Computed values

Q: What does HSE06 give for PbHg3S2Se2 (space group #42)?
A: The theoretical band gap is 1.43 eV.

Q: What does LDA give for TaTi2Se4Te2 (space group #156) (biaxially strained by -1% in the (0001) plane)?
A: The theoretical band gap is 0.00 eV.

Q: What does PBEsol give for Cu3Ir4 (space group I4/mmm)?
A: The theoretical band gap is 0.00 eV.

Task: estimate the TASK result for Ruddlesden–Popper Sr3Ti2O7 (space group I4/mmm).
Answer: theoretical band gap 2.81 eV
Experimentally, it has a band gap of 3.2 eV (layered perovskite).

Task: estimate the HSE06 result for Mo3Co3Ru2 (space group Pmm2).
Answer: theoretical band gap 0.00 eV

Q: What does PBEsol+DMFT give for iron monosilicide (space group #14) ([100] axis strained by +1.6%, remaining dimensions unchanged)?
A: The theoretical band gap is 0.00 eV.
Experimentally, unstrained FeSi (cubic, P213) has a band gap of 0.06 eV (single crystal, electrical resistivity).

Q: What does evGW@r2SCAN give for pyrite-type GeN2?
A: The theoretical band gap is 4.41 eV.

Task: estimate the HSE06 result for Nb4V2Mo3 (space group P-3m1).
Answer: theoretical band gap 0.00 eV